Calculated properties

Formula, Symmetry, System, Method, Result, observed
ScGaN2, P4/mmm, -, PBEsol, average volume per atom 10.5 Å³ per atom, -
GaSe, -, sheet, revPBE, valence band maximum below the vacuum level 5.71 eV, -
FeGa3 (iron trigallide), P42/mnm, under biaxial strain of +1.2% in the (001) plane, r2SCAN, average volume per atom 15.7 Å³ per atom, unstrained FeGa3 (P42/mnm): volume = 16.12 Å³/atom (diffraction)
In2AlP2As, Imm2, -, PBEsol, min. optical phonon freq. at Γ (imag. as negative) 67.27 1/cm, -